Calculated properties

- α-WB (space group I41/amd): optB86b-vdW volume 10.4 Å3/atom [measured: volume = 10.27 Å³/atom (diffraction)]
- Tl$_3$AsS$_4$ fangite: MS2 volume 27.9 Å3/atom [measured: volume = 27.39 Å³/atom (diffraction)]
- tetragonal EuVO$_4$ (space group I4$_1$/amd): BLYP Eu spin moment 6.03 μB
- EuZn$_2$P$_2$ (europium zinc phosphide) (space group P$\bar{3}$m1): revPBE computed bandgap energy 0.00 eV